First-principles data

At the HSE03 level, AlInP₂ (Cm) shows a calculated band gap of 2.25 eV. Experimentally, In0.5Al0.5P (zincblende random alloy, F-43m) has a smallest direct gap of 2.6 eV (film, low-temperature optical absorption).
At the r2SCAN meta-GGA level, Ta₂O₅ (Cmmm) shows a calculated band gap of 2.64 eV. In the lab, Ta2O5 (phase not stated) shows a band gap of 4.0 eV.
According to PBE+D3(BJ), TiTe₂ (C2/m) has a calculated band gap of 0.00 eV. In experiments on TiTe2 (P-3m1), the band gap is 0 eV (metallic, no gap).
At the DFT-LDA level, HgTiN2 (P3m1) shows a calculated band gap of 1.09 eV.
According to DFT (PBEsol), the (110) face of BeFeNiSi (F-43m) (5.7 Å thin film) (remark: doubtful) has a calculated band gap of 0.00 eV.
At the B3LYP level, Ca2Ti2MnO8 (C2/m) shows a calculated band gap of 4.38 eV.
At the HSE06 hybrid DFT level, the (010) face of TiO₂ (Pnma) (9.2 Å thin film) shows a calculated band gap of 4.65 eV. When bulk TiO2 (anatase, I41/amd) is measured, the band gap is 3.2 eV (bulk).
At the DFT (PBEsol) level, AgSbS₃ (C2/m) shows a calculated band gap of 0.45 eV.
At the PW91 level, the (001) face of TiSe (Pnma) (12.5 Å thin film) shows a calculated band gap of 0.00 eV.
According to r2SCAN+rVV10, the (11-20) face of Ga₂NP (R3m) (7.0 Å thin film) has a calculated band gap of 1.29 eV.
At the r2SCAN meta-GGA level, vacancy-ordered double perovskite Cs₂TeI₆ shows a calculated band gap of 1.60 eV. In experiments on it, the optical gap is 1.59 eV (UV-vis reflectance).
According to DFT (PBE), the (11-20) face of MgZn₄S₅ (R3m) (7.8 Å thin film) has a calculated band gap of 2.64 eV.
According to optB88-vdW, the (0001) face of ScCd₃ (P6₃/mmc) (4.9 Å thin film) has a calculated band gap of 0.00 eV.
According to DFT (PBE), cubic double perovskite Sr₂ScTaO₆ has a calculated band gap of 3.16 eV.
At the RPBE level, the (010) face of Sr₂Si (Pnma) (5.1 Å thin film) (remark: doubtful) shows a calculated band gap of 0.34 eV.
At the r2SCAN+rVV10 level, a 2D form of rhombohedral MoS₂ (3 monolayers) shows a calculated band gap of 1.08 eV.
According to HSE06@PBE, B1 AlN has a calculated band gap of 6.08 eV. As measured, AlN (hexagonal, P63mc) has a band gap of 6.0 eV.
According to HSE06@PBE, the (11-20) face of CuPt-ordered Ga₂PAs (R3m) (4.0 Å thin film) has a calculated band gap of 2.44 eV. Experimentally, bulk Ga2PAs (alloy, F-43m) has a band gap of 2.0 eV (300 K).
At the DFT (PBEsol) level, the (11-20) face of wurtzite BP (11.2 Å thin film) shows a calculated band gap of 0.86 eV. When bulk BP (zinc blende, F-43m) is measured, the band gap is 2.0 eV.
According to HSE06@PBE, the (11-20) surface of AlInO3 (R3c) (7.7 Å film) has a calculated band gap of 3.30 eV.
According to HSE06@PBE, the (001) surface of LiAgF4 (P21/c) (4.0 Å film) has a calculated band gap of 3.75 eV.
At the DFT (PBE) level, Pt4Ni2CuAgAl8 (Imm2) shows a calculated band gap of 0.00 eV.
According to MS2, the (11-20) face of GaInAsSb (P3m1) (4.4 Å thin film) has a calculated band gap of 1.62 eV.
At the r2SCAN+SOC level, the (100) surface of Ge2SiC (Pmn21) (4.6 Å film) shows a calculated band gap of 0.00 eV.